## chalcopyrite BeSiSb2 (I-42d)
HSE06+D3 results
net magnetization: 0.00 μ_B/atom

## Ca2TeSe (Pmmn)
HSE06 hybrid DFT results
computed smallest valence-to-conduction band separation at the same k-point: 2.34 eV
computed energy gap including spin-orbit interaction: 2.14 eV

## Mn2CoAl (F-43m)
r2SCAN meta-GGA results
net magnetization: 0.49 μ_B/atom
experiment: saturation moment per atom = 0.4875 μB (polycrystal, 5 K, SQUID)

## PbP2N4 (Pna2_1)
HSE06 hybrid DFT results
computed smallest valence-to-conduction band separation at the same k-point: 4.17 eV
computed energy gap including spin-orbit interaction: 3.65 eV